| crystal | symmetry | case | theory | remark | result | observed |
|---|---|---|---|---|---|---|
| rocksalt LaP | - | - | r2SCAN | - | volume 27.9 Å³ per atom | volume = 27.34 Å³/atom (diffraction) |
| Ca2ZnO2ClBr | #107 | - | HISS | - | calculated smallest direct gap 5.259 eV | - |
| Na3HF2 | #71 | - | SevenNet-0 (machine-learned potential) | - | bulk modulus 32 GPa | - |
| YInCu2Te4 | #10 | - | AM05 | doubtful: it includes the strain energy of another functional's geometry | formation energy -0.46 eV per atom | - |
| Ca4PbTe5 | #139 | at 0.5 GPa | r2SCAN | - | lowest optical phonon at the zone centre (negative if imaginary) 29.23 cm⁻¹; mean electronic relative permittivity 8.427; long-wavelength refractive index (mean over directions) 2.903 | - |
| Sn5Te | #12 | - | r2SCAN | - | density of states within about 0.2 eV of the Fermi level 0.464 states/eV per atom | - |
| CoPt3Ni4 | P4/mmm | - | WC | doubtful: it includes the strain energy of another functional's geometry | formation energy -0.04 eV per atom | - |
| SrPtTeO6 | #149 | -4.5% biaxial strain in the (0001) plane | r2SCAN+D3(BJ) | - | lowest optical phonon at the zone centre (negative if imaginary) 127.7 cm⁻¹; mean electronic relative permittivity 3.899; long-wavelength refractive index (mean over directions) 1.974; birefringence (extraordinary less ordinary index) -0.300 | - |
| Cd3Zn3SeTe5 | #156 | - | PET-MAD-S 1.6+D3(BJ) (machine-learned potential) | without LO-TO splitting | highest zone-center phonon frequency 221 cm⁻¹ | - |
| PbMgSSe | #115 | - | HISS+SOC | - | calculated band gap 1.28 eV | - |
| AgTlSe | #62 | - | r2SCAN | - | shear modulus (Hill average) 13.10 GPa; Young's modulus (Hill average) 35.84 GPa; Poisson's ratio (Hill average) 0.368; longitudinal speed of sound in a polycrystal 2.679 km/s; transverse speed of sound in a polycrystal 1.224 km/s | - |
| MgLu2TiO6 | #148 | - | PBEsol | - | lowest optical phonon at the zone centre (negative if imaginary) 107.1 cm⁻¹; mean electronic relative permittivity 4.854; long-wavelength refractive index (mean over directions) 2.203; birefringence (extraordinary less ordinary index) 0.063 | - |
| Rb2Sb2SSe3 | #1 | - | LDA | - | hole mass (harmonic mean over directions) 1.386 m_e | - |
| CdZnTe2 | #156 | - | GW (G0W0 from HSE06) | - | calculated band gap 1.97 eV | - |
| In2SSe2 | #8 | - | PBEsol | doubtful: the gap is so narrow that the bands may be crossed or inverted | calculated band gap 0.12 eV | - |
| WReS3Te | P3m1 | +1.12% shear strain between [0001] and [1-100] | rVV10 | without LO-TO splitting | highest zone-center phonon frequency 405 cm⁻¹ | - |
| Sr2Ge | #225 | - | PBEsol | - | formation energy -0.52 eV per atom | - |
| Fr3TeSe | P-6 | - | PBEsol | - | volume 48.1 Å³ per atom | - |
| In2GaAlN4 | #160 | - | PBEsol | - | formation energy -0.41 eV per atom | - |
| Ta2Se | P4/nmm | - | r2SCAN | - | resistivity times mean free path, ρλ (along c) 40.33 10⁻¹⁶ Ω m² | - |
| Li2PbGeTe4 | #121 | - | PBEsol | - | lowest optical phonon at the zone centre (negative if imaginary) -27.78 cm⁻¹ | - |
| InAl3N2As2 | #156 | +1.2% shear strain between [1-100] and [11-20] | HSE12s | - | calculated band gap 0.00 eV | - |
| RbKBaSrBr6 | #146 | - | PET-OMAD-S+D3(BJ) (machine-learned potential) | - | shear modulus (Hill average) 8.65 GPa; Young's modulus (Hill average) 22.52 GPa; elastic constant C11 32.28 GPa; elastic constant C12 21.69 GPa; elastic constant C13 11.10 GPa; elastic constant C33 24.12 GPa | - |
| CdZn2S3 | P3m1 | +1.6% biaxial strain in the (11-20) plane | PBEsol | - | lowest optical phonon at the zone centre (negative if imaginary) 49.67 cm⁻¹; mean lattice thermal conductivity at 300 K 10.38 W/(m K); lattice thermal conductivity across the c axis at 300 K 10.71 W/(m K); lattice thermal conductivity along the c axis at 300 K 9.723 W/(m K); mean lattice thermal conductivity at 300 K with a single isotope of each element 10.90 W/(m K) | - |